First-principles data

B₆C₃Se₂S, freestanding sheet
functional: PBEsol
directional harmonic mean hole mass ⟨1/mh*⟩⁻¹: 0.331 m₀
highest Gamma-point phonon wavenumber of the calculated cell: 1006 cm^-1

rhombohedral Hf₂Zr₂C₃N (space group R3̄m, rhombohedral)
functional: LDA
theoretical bandgap: 0.00 eV

rhombohedral LiAgFeNi₃O₈ (space group R3m, rhombohedral)
functional: MACE-MPA-0 (machine-learned potential)
remark: doubtful: the cell and its end members may not have kept one structure
ΔE_mix vs. R3̄m Li₂FeNi₃O₈ and R3̄m Ag₂FeNi₃O₈: 20.34 meV/atom

Janus PtSSe (space group P3m1), sheet, 1 layer
functional: PBE
remark: doubtful
ionization energy: 6.13 eV

trigonal LaYO₃ (space group P3m1, trigonal)
functional: PBE
V/N: 15.3 Å3/atom

monoclinic Na₂GaAlO₄ (space group C2/m, monoclinic), neutral Ga-on-Al antisite defect, 32-atom cell, chemical potentials of the pure elements
functional: LAK
remark: doubtful: it includes the strain energy of another functional's geometry
formation energy E_f: 2.77 eV

4H-SiC(101̄0) (space group P6₃mc, hexagonal), 8.0-Å-thick slab passivated with hydrogen
functional: HSE06@PBE
electron affinity χ: 1.87 eV

chalcopyrite CuInSe2 (space group I-42d), (110) surface, 8.3 Å film
functional: PBE
ionization energy: 5.02 eV
lab value: CuInSe2 (I-42d): ionisation energy = 5.65 eV (single crystal, (011) face, photoelectron spectroscopy)

zinc-blende InSb (space group F-43m)
functional: PET-MAD-S 1.6 (machine-learned potential)
V/N: 35.0 Å3/atom
lab value: volume = 34.12 Å³/atom (diffraction)

KLi4TaO5 (space group P-1)
functional: PBE
V/N: 11.1 Å3/atom

orthorhombic ZrGeO₄ (space group Cmmm, orthorhombic), neutral Zr-on-Ge antisite defect, 24-atom cell, chemical potentials of the pure elements
functional: PET-OMat-S+D3(BJ) (machine-learned potential)
formation energy E_f: -5.21 eV

hexagonal ZnTe(112̄0) (space group P6₃mc, hexagonal), 10.7 Å slab
functional: AM05
theoretical minimum direct band gap: 2.149 eV
lab value: ZnTe (P63mc): optical gap = 3.13 eV (nanostructure, 1.5 nm, (11-20) face, UV-Vis absorption)

monoclinic Mn₂BiSbSe₄I₂ (space group Cm, monoclinic)
functional: MACE-MPA-0 (machine-learned potential)
S-wave velocity of the polycrystalline material: 1.643 km s⁻¹
Debye temperature derived from elastic moduli: 178.5 K

tetragonal SnCuO₂ (space group P4mm, tetragonal), freestanding sheet, thickness of 2 layers
functional: LDA
remark: doubtful
WF: 5.29 eV

Ag(001), 6.1 Å slab
functional: MACE-MPA-0 (machine-learned potential)
surface energy per unit area: 0.80 J/m2
lab value: Ag (Fm-3m): mean surface energy = 1.14 J/m²

rhombohedral Ge₅Si₉ (space group R3m, rhombohedral), As replacing Ge (site 4 of 5), site fraction 1/15
functional: GFN1-xTB (tight binding)
theoretical max. energy gap near EF: 0.327 eV
theoretical energy gap between occupied and unoccupied states: 0.000 eV